Computed values

We ran PET-MAD-S 1.6 (machine-learned potential) on TaTiGe2Si2 (F222) and found that its atomic volume is 15.0 Å³ per atom.
When Ta6In5 (P6_3/mmc) is calculated with PBE, the atomic volume is 20.1 Å³ per atom.
We ran r2SCAN+D3(BJ) on In3PSbAs (Pmm2) and found that its atomic volume is 29.1 Å³ per atom.
When ordered In0.8Ga0.2P (Imm2) is calculated with PET-OMat-S (machine-learned potential), the atomic volume is 25.2 Å³ per atom.
We ran PBEsol on Fe3Rh3Si2Ge (P-6) and found that its atomic volume is 13.2 Å³ per atom.
We ran PBEsol on K2Sn2O3 (R-3m) and found that its atomic volume is 21.3 Å³ per atom. In the lab, K2Sn2O3 (R-3m) shows a volume of 21.28 Å³/atom (diffraction).
When BeBrCl (Ima2) is calculated with r2SCAN+D3(BJ), the atomic volume is 24.2 Å³ per atom.
We ran LDA on HZn2AsO5 (P-1) and found that its atomic volume is 11.0 Å³ per atom. In experiments on it, the volume is 11.64 Å³/atom (diffraction).
We ran SCAN on ordered Al0.25Ga0.75P (P-43m) and found that its atomic volume is 20.5 Å³ per atom.
We ran PET-OMat-S (machine-learned potential) on CoCuSn2 (P-3m1) and found that its atomic volume is 18.1 Å³ per atom.
We ran optB86b-vdW on zinc-blende Si0.5Ge0.5 and found that its atomic volume is 22.0 Å³ per atom.
We ran PET-OMat-S (machine-learned potential) on PdNi2 (P-3m1) and found that its atomic volume is 12.5 Å³ per atom.
When 3R-molybdenum(IV) selenide is calculated with PBE+D3(BJ), the atomic volume is 19.6 Å³ per atom.
We ran PBE on ZnCr2Se4 (Fd-3m) and found that its atomic volume is 21.2 Å³ per atom.
We ran LDA on ordered AlSe0.5S0.5 (R3m) and found that its atomic volume is 22.3 Å³ per atom.
We ran PET-MAD-S 1.6 (machine-learned potential) on ordered In0.75Ga0.25N (Pm) and found that its atomic volume is 14.4 Å³ per atom.